dyscrasite (Ag3Sb) (Pmm2), +0.8% [100] uniaxial strain by SevenNet-l3i5 (machine-learned potential) (remark: doubtful: it relaxed to a cell whose proportions differ from the given one's by over 8%) => mean atomic volume 20.4 Å3/atom [lab value: unstrained Ag3Sb (Pmm2): volume 18.69 Å³/atom (diffraction)]
B1 BaSe, +3.6% [111] uniaxial strain by PET-OMat-S (machine-learned potential) => mean atomic volume 37.9 Å3/atom [lab value: unstrained BaSe (Fm-3m): volume 35.94 Å³/atom (diffraction)]
Hf3CN2 (C2/m) by DFT-r2SCAN => mean atomic volume 11.8 Å3/atom
LiNbO3-type TiZnO3, +1% [1-100] uniaxial strain by DFT-PBE => mean atomic volume 10.7 Å3/atom
ordered Cd0.5Hg0.5Te (P-4m2), -2% [100] uniaxial strain by PET-MAD-S 1.6 (machine-learned potential) => mean atomic volume 35.2 Å3/atom
In4P2AsSb (P-4m2), P = 6 GPa by DFT-PBEsol => mean atomic volume 25.9 Å3/atom
NbTaSi2C4 (P3m1), P3m1 configuration, 10% heteroatomic pairs by DFT-PBEsol => mean atomic volume 12.1 Å3/atom
RbV3Ge2O9 (P63/mmc) by PBE+U => mean atomic volume 14.5 Å3/atom